Calculated properties

Formula & Space group & System & experiment & Functional & Remark & Result \\
\hline
CsYIn2I6 & R3 & - & - & LDA & - & average volume per atom 43.9 Å3/atom \\
GaNiIrLi & Imm2 & - & - & PET-OMat-S (machine-learned potential) & - & average volume per atom 12.5 Å3/atom \\
Zr2InZn6 & P6/mmm & - & - & SG4 & - & enthalpy of formation -0.18 eV atom⁻¹ \\
ScMo2B6 & P6/mmm & - & - & PET-OMat-S (machine-learned potential) & without LO-TO splitting & maximum zone-center phonon frequency (no LO-TO splitting) 868 cm^-1 \\
wurtzite aluminum arsenide & P63mc & +2.4% strain applied along the [0001] axis & unstrained AlAs (F-43m): thermal conductivity = 84 W/(m K) (bulk, approximate value), thermal conductivity = 0.91 W/(cm K), thermal conductivity = 91 W/(m K) (300 K, handbook value) & r2SCAN & - & minimum optical phonon frequency ω_min at the Γ point (imaginary modes negative) 79.65 cm^-1; Tr(κ_L)/3 at 300 K 85.34 W m-1 K-1; κ_L (⊥ c, 300 K) 85.98 W m-1 K-1; c-axis lattice thermal conductivity at 300 K 84.06 W m-1 K-1; isotopically pure lattice thermal conductivity κ_pure at 300 K, averaged over x, y and z 85.34 W m-1 K-1 \\
BaAlGaB2O7 & R3 & -1.2% uniaxial strain along [11-20] & - & HSE06+BSE & - & E_b (lowest direct exciton) 1.339 eV; lowest bright exciton energy 4.809 eV; n(589 nm) with excitonic effects 1.672 \\
AlAsS4 & I-4 & - & - & r2SCAN & - & ε(0) 7.4 \\
AuK4RbSb2 & R-3m & - & - & r2SCAN & - & average volume per atom 37.4 Å3/atom \\
CuYS2 & P2/m & - & - & r2SCAN & - & directional harmonic mean hole mass ⟨1/m_h*⟩⁻¹ 0.563 m_0 \\
MoW3S5Se3 & P3m1 & -0.8% strain applied along the [11-20] axis & - & rVV10 & - & average volume per atom 19.5 Å3/atom \\
AlIn4P4Sb & Imm2 & - & - & BEEF-vdW & doubtful: it includes the strain energy of another functional's geometry & enthalpy of formation -0.22 eV atom⁻¹ \\
CoFeLaP2 & I-4m2 & - & - & rMS-RPBEl & - & enthalpy of formation -0.95 eV atom⁻¹ \\
In2PbI6 & R3 & - & - & r2SCAN+rVV10 & doubtful: it includes the strain energy of another functional's geometry & enthalpy of formation -0.85 eV atom⁻¹ \\
tantalum mononitride (TaN) & P-62m & biaxially strained by +1.6% in the (0001) plane & unstrained TaN (P-62m): volume = 11.34 Å³/atom (diffraction) & WC & - & average volume per atom 11.6 Å3/atom \\
Mn2LaGe2N & Cmmm & biaxially strained by -2% in the (001) plane & - & HSE06 & - & average volume per atom 16.5 Å3/atom \\
La2PSe & R-3m & - & - & PET-OMAD-S (machine-learned potential) & - & enthalpy of formation -1.73 eV atom⁻¹ \\